Calculated properties

At the DFT (r2SCAN) level, HgSc2Se2Te2 (C2) (+1.5% biaxial strain in the (001) plane) shows a calculated band gap of 1.28 eV.

At the hybrid DFT (HSE06) level, MgCd2Zn2O5 (R3m) (-2% biaxial strain in the (10-10) plane) shows a calculated band gap of 1.77 eV.

According to EV93, MgBe4SSe4 (I-4m2) has a calculated band gap of 3.10 eV.

At the SCAN0 level, NaCl shows a calculated band gap of 7.75 eV. In experiments on it, the band gap is 8.97 eV.

At the DFT (PBEsol) level, Li2MgZnN2 (R3m) (+3% shear strain between [11-20] and [1-100]) shows a calculated band gap of 1.36 eV.

At the HISS level, CsKTe (R-3m) shows a calculated band gap of 2.96 eV.

At the OFR2 level, LaPt2ZnSi2 (P-3m1) shows a calculated band gap of 0.00 eV.

At the DFT (PBEsol) level, Sc3As2S (P-3m1) shows a calculated band gap of 0.00 eV.

At the DFT (PBEsol) level, SrTiSi2O7 (Cmcm) (+1.5% uniaxial strain along [001], other dimensions held) shows a calculated band gap of 3.77 eV.

At the hybrid DFT (HSE06) level, Ba2Mg (I4/mmm) shows a calculated band gap of 0.00 eV.

According to hybrid DFT (HSE06), Ba2LaSbO6 (Fm-3m) (on the lattice of Ba2HoSbO6) has a calculated band gap of 6.02 eV.

At the MGGAC level, SrAl2O4 (C2) (+1.5% biaxial strain in the (010) plane) shows a calculated band gap of 5.15 eV. When unstrained SrAl2O4 (P21) is measured, the band gap is 6.5 eV.

At the PBEsol+D3 level, Al (-3.6% uniaxial strain along [111]) shows a calculated band gap of 0.00 eV. Measurements on unstrained Al (Fm-3m) find a band gap of 0 eV (a metal, no gap).

According to DFT (PBEsol), LiHfPtAl (F-43m) has a calculated band gap of 1.43 eV.

At the hybrid DFT (HSE06) level, In3Ga3AlSb7 (R3m) shows a calculated band gap of 0.35 eV.

At the hybrid DFT (HSE06) level, inverse Heusler Fe2CoSi (F-43m) (+1.5% biaxial strain in the (001) plane) shows a calculated band gap of 0.00 eV.

At the DFT (PBEsol) level, Ba2TiTaO6 (P4/mmm) (on the lattice of Ba2AlTaO6) shows a calculated band gap of 0.00 eV.

At the LC-ωPBE level, PbSe2 (Pnnm) shows a calculated band gap of 5.06 eV.

According to HSE12s, Al2PtPd (P4/mmm) (on the lattice of Mg2PtPd) has a calculated band gap of 0.00 eV.

According to r2SCANh, Sn2Si3 (C2/m) has a calculated band gap of 0.81 eV.

According to mBJ, ScZnAlO4 (R3m) (-1.2% uniaxial strain along [0001]) has a calculated band gap of 4.93 eV.

At the rSCAN level, TiP-type ZrAs shows a calculated band gap of 0.00 eV. As measured, it has a band gap of 0 eV (metallic, no gap).

According to HISS, Sc4InC2S (P-6m2) has a calculated band gap of 0.00 eV.

At the optB86b-vdW level, Hf2ZnN (R-3m) (-2.4% biaxial strain in the (0001) plane) shows a calculated band gap of 0.00 eV.